Computed values

Compound, Symmetry, System, Functional, Remark, Result, measured
monoclinic Sn2Ge5Se2Te5, #8, "neutral tin-on-germanium antisite defect (site 4 of 5), 42-atom supercell, referenced to the pure elements", r2SCAN, -, formation energy -0.38 eV, -
monoclinic Rb2Li2ZrTe4, #5, "neutral lithium-on-zirconium antisite defect, 36-atom simulation cell", vdW-DF-cx, "doubtful: the moment doesn't fit the electron count, so bands are partly filled on this k-mesh", net spin moment of the cell 0.750 μB; largest spin moment on one atom 0.192 μB, -
ZrSnSSe3, Pm, "sheet, 2 layers", HSE06+D3, doubtful, ionization energy 6.52 eV, -
Sr4HgPb2, R-3m, "Sc substituting for Sr (7-fold site), 1 in 16", r2SCAN, "doubtful: the moment doesn't fit the electron count, so bands are partly filled on this k-mesh", net spin moment of the cell 0.556 μB; largest spin moment on one atom 0.146 μB, -
monoclinic Fe2Pd8Sb, #12, "(100) facet, 6.7 Å thick layer", HSE06, -, density of states within about 0.2 eV of the Fermi level 0.337 states/eV per atom; largest spin moment on one atom 3.628 μB, -
WMoTe4, -, "niobium atom occupying a tungsten lattice site in a sheet, 1 out of 6", r2SCAN, doubtful, substitution energy -1.25 eV, -
AgSn, I4/m, "(110) surface, 7.5 Å film", PBEsol, -, work function 4.24 eV, -
monoclinic CoPt3Ni2Al5Cd, #12, dopants close together, PBEsol, not the ground state, density of states within about 0.4 eV of the Fermi level 0.444 states/eV per atom; spin polarisation near the Fermi level -7.79 %; net spin moment of the cell 1.876 μB; largest spin moment on one atom 0.868 μB; interaction energy of the pair (negative for attraction) -0.154 eV, -
monoclinic Sb3O4Cl, #13, "neutral vacancy on the antimony sublattice (3-fold site), 32-atom simulation cell", r2SCAN, -, net spin moment of the cell 1 μB; largest spin moment on one atom 0.142 μB, -
tetragonal BeAg2SiSe4, #82, "manganese atom occupying a silver lattice site (site 1 of 2), 6.25% Mn-doped", PBEsol, "doubtful: the moment doesn't fit the electron count, so bands are partly filled on this k-mesh", net spin moment of the cell 4.25 μB; largest spin moment on one atom 3.790 μB, -
cubic perovskite RbUO3, -, -, PBEsol+U, -, largest spin moment on one atom 0.872 μB, "ordered moment 0.2 μB (for U, roughly, at a low temperature, by neutron diffraction, on a powder)"
hexagonal MnSn, #191, "(10-10) facet, 12.3 Å thick layer", HISS, -, calculated band gap 0.00 eV, -